CeCuSn (P63mc): calculated and measured properties

### Net moment
| source | value | notes |
|---|---|---|
| lab | 0.3333 μB | saturation moment per atom, in a saturating field, 5 K, VSM magnetisation at 80 kOe |
| r2SCAN | 0 μB/atom | calculated |
| PBE+D3 | 0.292 μB/atom | calculated |
| PBEsol | 0.295 μB/atom | calculated |

### Lattice constant a
| source | value | notes |
|---|---|---|
| lab | 4.584 Å | NdPtSb type (low-temperature alpha), Guinier powder X-ray diffraction |
| PBEsol | 4.566 Å | calculated |

### Lattice constant c
| source | value | notes |
|---|---|---|
| lab | 7.865 Å | polycrystal, powder X-ray diffraction |
| lab | 7.858 Å | NdPtSb type (low-temperature alpha), Guinier powder X-ray diffraction |
| PBEsol | 7.302 Å | calculated |